WSTe [#164], sheet, 3-layer slab; LDA (remark: doubtful); IP 5.19 eV
CuInPI(11-20) surface [#160], 6.2-Å-thick slab; PBE; calculated bandgap 0.76 eV
AgPS3 [#12]; PBEsol; cell length a 11.13 angstrom; lattice constant b 6.732 angstrom; lattice constant c 7.038 angstrom; density 3.757 g/cm³; average distance from each atom to its closest neighbor 2.150 angstrom; β (conventional cell) 128.0 ° [measured: a = 11.21, b = 6.998 Å (X-ray diffraction, on the paper's own axes)]
AgPdAl2(1 1 0) surface [#225], 11.1-Å-thick slab; PBE; surface energy 0.81 J/m^2
ZrTa2Si6(0 0 1) surface [#21], 13.4-Å-thick slab; PBE; density of states within about 0.2 eV of the Fermi energy 0.431 states/eV per atom
SiSn [Ama2], As substituting for Si (3-fold site), 1 in 16; PBE (remark: doubtful: it includes the strain energy of another functional's geometry); substitutional energy -0.48 eV
CoNiGeSi [#11]; PBEsol; mean atomic volume 12.3 Å^3/atom
cubic diamond (C), (1 1 0) facet, film thickness: 18.9 Å, termination: H; HSE06@PBE; CBM depth below vacuum 0.81 eV
TiSi3O8 [#71], nitrogen substituting for oxygen (N_O) (site 2 of 3), substituted fraction x = 1/24; PBEsol; net spin magnetisation per cell 1 μ_B; largest on-site spin moment 0.525 μ_B
YSeH [#187], calcium substituting for yttrium (Ca_Y), at a (0001) biaxial strain of +0.5% (ordered structure's axes), site fraction 1/8; TPSS (remark: doubtful: it includes the strain energy of another functional's geometry); substitutional energy 2.40 eV
Cu2As(0 0 1) surface [#129], 11.9-Å-thick slab; PBEsol+D3(BJ); density of states within about 0.2 eV of the Fermi energy 0.419 states/eV per atom
TiCrN2 [#123]; MACE-MPA-0 (machine-learned potential); Hill shear modulus 87.04 GPa; polycrystalline Young's modulus (Hill) 229.4 GPa; elastic stiffness constant C11 298.6 GPa; elastic stiffness constant C12 173.9 GPa; elastic stiffness constant C13 123.8 GPa; elastic stiffness constant C33 460.4 GPa
Bi4Se3Te3 [P2/m], sheet, 2 layers; PBE+D3(BJ); CBM depth below vacuum 4.70 eV
ordered AlSe0.5S0.5 [#186], sheet, 3-layer slab; HSE06; calculated smallest direct gap 3.265 eV
PbGe11 [#156], neutral germanium vacancy (V_Ge) (site 5 of 11), 48-atom supercell, Ge-rich conditions; PBEsol; E_form 2.11 eV
Hf3TaSSe7, sheet; PBE; work function 4.97 eV
eta-Zr4Pd2O, neutral interstitial hydrogen atom (H_i), calculated in a cell of 28 atoms; PBEsol; maximum displacement of a host atom from its unrelaxed position 0.048 angstrom
W2MoGeSi5 [Fmm2], (010) surface, 20.4 Å film; LDA; average distance from each atom to its closest neighbor 2.550 angstrom; separation of the film's two opposite outermost atomic planes 18.30 angstrom; shortest interatomic distance 2.490 angstrom
MgSiO3 ilmenite(10-11) surface, 7.9-Å-thick slab; SevenNet-0 (machine-learned potential); surface energy 1.58 J/m^2
NbW2ReS8 [#25]; r2SCAN+D3(BJ); density of states within about 0.4 eV of the Fermi energy 0.332 states/eV per atom
Si2GeN4 [#11], oxygen substituting for nitrogen (O_N) (site 2 of 4), substituted fraction x = 1/16; MACE-MPA-0+D3(BJ) (machine-learned potential); substitutional energy -1.67 eV
GeSi2 [P3m1], neutral Ge vacancy (next to 4 Ge), 48-atom cell, Ge-rich; r2SCAN (remark: doubtful: it includes the strain energy of another functional's geometry); E_form 2.73 eV
CoFe [#166]; PBEsol; density of states within about 0.4 eV of the Fermi energy 1.304 states/eV per atom; degree of spin polarisation around EF -33.36 %; largest on-site spin moment 2.349 μ_B [measured: CoFe (Pm-3m): ordered moment 2.9 μB (for Fe)]
ordered Si0.75Ge0.25O2 [#71]; LDA; average distance from Ge to its 6 nearest neighbors 1.854 angstrom
Sc2GaN3, (10-10) film, approximately 8 Å thick, {211} in cubic notation; PBE; IP 4.20 eV
Ti2C [#141]; PBEsol; density of states within about 0.4 eV of the Fermi energy 0.519 states/eV per atom
PtNiSi2 [Pmn21], (100) surface, 5.2 Å film; PBE (remark: doubtful: it includes the strain energy of another functional's geometry); surface energy 1.68 J/m^2
ordered In0.5Ga0.5Se [#164], sheet, 3-layer slab; PBE+D3(BJ) (remark: doubtful); IP 5.54 eV
PtPdNi2 [#47]; EAM (force field); Hill shear modulus 56.03 GPa; polycrystalline Young's modulus (Hill) 153.5 GPa
CaCN2 [#12], neutral carbon vacancy (V_C), -0.5% biaxial strain in the (0001) plane, 32-atom supercell; HSE06@PBE (remark: doubtful); calculated widest DOS gap near the Fermi level EF 2.421 eV; net spin magnetisation per cell 2 μ_B
PdNiSi2(1 0 0) surface [#31], 8.5-Å-thick slab; PBE; work function 4.76 eV
FeCo6 [#166]; PBEsol; mean atomic volume 10.5 Å^3/atom